Calculated properties

Nb6InSn in Pm-3, #200 by DFT (LDA) => density of states within about 0.2 eV of the Fermi level 1.543 states/eV per atom
Nb4GaS8 in F-43m, #216 by DFT-PBEsol => volume 18.7 Å³/atom; vs measured: volume = 19.14 Å³/atom (293 K, diffraction)
ordered In0.5Ga0.5P0.5Sb0.5 in R3m, #160, uniaxial strain ∥ [11-20]: -1.5% by DFT-r2SCAN => energy relative to the unstrained cell 1.581 meV/atom, uniaxial stress, positive in tension -1.208 GPa
thiourea (CH4N2S) in Pnma, #62, pressure: 4 GPa by HSE06+D3 => calculated smallest direct gap 4.298 eV